AM05 run on stannite-type copper cadmium tin sulphide finished: theoretical largest energy gap near the Fermi level = 0.603 eV, theoretical gap between the highest occupied and lowest unoccupied levels = 0.082 eV; vs expt.: band gap = 1.38 eV
DFT-PBEsol run on tetragonal Zr3SiO8 (space group I-42m), sulfur atom occupying an oxygen lattice site (4-fold site), 1/32 substitution finished: theoretical largest energy gap near the Fermi level = 3.158 eV, theoretical gap between the highest occupied and lowest unoccupied levels = 3.158 eV